DFT results

Compound & Symmetry & Case & lab value & Functional & Remark & Result \\
\hline
Rb$_2$ZrCl$_4$Br$_2$ & I4/m & - & - & GGA-PBEsol & - & G$_{VRH}$ 4.64 GPa; isotropic Young's modulus in the Voigt–Reuss–Hill (VRH) scheme 11.99 GPa; elastic constant C$_{11}$ 18.17 GPa; elastic constant C$_{12}$ 4.52 GPa; elastic constant C$_{13}$ 6.69 GPa \\
Cs2KPdCl5F & Cm & - & - & optB86b-vdW & doubtful: the average over energy may be far from the value at the Fermi level itself, and can even change the other way & average DOS within approximately ±0.2 eV of the Fermi level 0.509 states/eV per atom \\
H$_2$InBr$_5$ & P1 & lattice parameters set to H$_2$GaBr$_5$ values & - & PET-OMat-S+D3(BJ) (machine-learned potential) & - & lowest zone-center optical phonon frequency (negative if imaginary) 36.41 cm-1 \\
Mg$_3$ZnS$_3$Te & Pm & - & - & HSE & - & formation energy -1.29 eV per atom \\
tantalum metal & Im-3m & - & resistivity 12.5 μΩ cm (bcc, 298 K) & GGA-PBEsol & - & electrical resistivity at 300 K 12.6 micro-ohm cm \\
LuScAs$_2$O$_8$ & I-4 & - & - & MS2 & doubtful: it includes the strain energy of another functional's geometry & formation energy -2.32 eV per atom \\
Cs$_2$VOF$_5$ & I4mm & - & - & GGA-PBEsol & without LO-TO splitting & highest optical phonon frequency at Γ 941 cm-1 \\
β-beryllia & - & - & BeO (bromellite, P63mc): size of the birefringence 0.015 (at 589 nm); BeO (hexagonal, P63mc): refractive index 1.719 (293 K) & GGA-PBEsol & - & orientationally averaged refractive index in the long-wavelength limit 1.745; optical birefringence (extraordinary minus ordinary) -0.016 \\
Ca$_2$Sn$_2$SbP & P4mm & - & - & r²SCAN & - & average DOS within approximately ±0.2 eV of the Fermi level 0.233 states/eV per atom; direction-averaged ω$_p$ 4.149 eV; Drude ħω_p (ab-plane component) 4.968 eV; c-axis Drude plasma frequency 1.506 eV; ρ$_{0λ}$ averaged over transport directions 27.47 10⁻¹⁶ Ω m²; bulk resistivity × MFP, basal plane 19.65 10⁻¹⁶ Ω m² \\
AgZr6Sn & P-6m2 & - & - & MS-B86bl & - & average DOS within approximately ±0.2 eV of the Fermi level 1.024 states/eV per atom \\
YVSe$_4$ & I4$_1$/a & - & - & PET-OMAD-S (machine-learned potential) & without LO-TO splitting & highest optical phonon frequency at Γ 343 cm-1 \\
NbAgCo4 & F-43m & - & - & DFT-LDA & doubtful & net magnetization 0.20 μB/atom \\
In2STeSe & Cc & - & - & GGA-PBEsol & doubtful & static relative permittivity 13.8 \\
KLiSe & P4/nmm & under an applied pressure of 3 GPa & KLiSe (P4/nmm) at ambient pressure: volume 24.62 Å³/atom (diffraction) & GGA-PBEsol & - & volume 21.7 Å³ per atom \\
ZrPtS3Te & P3m1 & +1% biaxial strain in the (0001) plane, other dimensions held & - & DFT-LDA & - & average DOS within approximately ±0.2 eV of the Fermi level 0.229 states/eV per atom; ΔE vs. the undeformed cell 1.799 meV per atom; average in-plane stress (σ$_{xx}$ + σ$_{yy}$)/2 (tensile > 0) 1.596 GPa \\
RbKTl$_2$Br$_3$Cl & Pm & - & - & r²SCAN & - & formation energy -1.59 eV per atom \\
cubic cadmium selenide & F-43m & -0.8% uniaxial strain parallel to [111] & unstrained CdSe (zincblende, F-43m): zone-centre TO phonon 169 cm⁻¹ (300 K) & r²SCAN & without LO-TO splitting & highest optical phonon frequency at Γ 165 cm-1 \\
TaTiGe$_2$ & P2/m & - & - & HSE & - & average DOS within approximately ±0.2 eV of the Fermi level 0.391 states/eV per atom; average Fermi velocity 5.389 10⁵ m/s \\
Mg2Zn3S4Te & R3m & +1.5% biaxial strain in the (0001) plane, other dimensions held & - & DFT-LDA & - & calculated E$_g$^dir 0.191 eV \\
zirconium mononitride & P-62m & - & - & LAK & - & average DOS within approximately ±0.2 eV of the Fermi level 0.645 states/eV per atom \\
rhodium tribromide & C2/m & under an applied pressure of 4 GPa & RhBr3 (C2/m): a = 6.27, b = 10.85, c = 6.35 Å (cell quoted from ICSD 28245, on the paper's own axes); RhBr3 (monoclinic, C2/m) at ambient pressure: density 5.56 g/cm³ & HSE06+D3 & - & lattice parameter a 6.137 Å; b 10.65 Å; unit cell dimension c 6.018 Å; theoretical density 6.120 g/cc; mean nearest-neighbor separation 2.446 Å; distance from rhodium to the closest atom in its first coordination shell 2.443 Å \\
TiNbMo & Imma & - & - & HSE & - & average DOS within approximately ±0.2 eV of the Fermi level 0.925 states/eV per atom \\
Sc4As3Te & Cmmm & - & - & PET-MAD-S 1.6 (machine-learned potential) & - & G$_{VRH}$ 55.21 GPa; isotropic Young's modulus in the Voigt–Reuss–Hill (VRH) scheme 134.4 GPa; highest phonon frequency at q = 0 for the cell used in the calculation 275.5 cm-1; ν (Hill average) 0.217; longitudinal wave velocity of the polycrystalline aggregate 5.481 km/s; isotropic aggregate V$_S$ 3.293 km/s \\
Hg$_2$Ge$_2$P$_3$Bi & C2 & - & - & HSE & - & formation energy 0.08 eV per atom \\
Ba2Zn2O2SeTe & P3m1 & - & - & r²SCAN & - & formation energy -1.90 eV per atom \\
NaAgGa$_2$Te$_4$ & I-4 & - & - & SCAN & - & formation energy -0.44 eV per atom \\
α-PbO2-type stannic oxide & - & sheared by +3.6% between the [010] and [100] axes & - & GGA-PBEsol & - & ΔE vs. the undeformed cell 5.527 meV per atom; shear component of the stress tensor 4.116 GPa \\
CaZrPbO$_5$ & P-1 & +2.4% uniaxial strain parallel to [100] & - & rMS-RPBEl & - & calculated E$_g$^dir 1.881 eV \\
Pt$_3$Au$_2$ & P-3m1 & - & - & AM05 & - & average DOS within approximately ±0.2 eV of the Fermi level 0.980 states/eV per atom \\
CaPtGeSi$_2$ & I4mm & - & - & HISS & - & B$_0$ 110 GPa \\
ordered SnSe$_{0.2}$Te$_{0.8}$ & R-3m & - & - & HSE12s & doubtful: the gap is so narrow that the bands may be crossed or inverted & calculated E$_g$^dir 0.063 eV \\
PdTeSe & Pmn2$_1$ & - & - & PET-MAD-S 1.6 (machine-learned potential) & - & ΔE relative to P3m1 48.71 meV per atom \\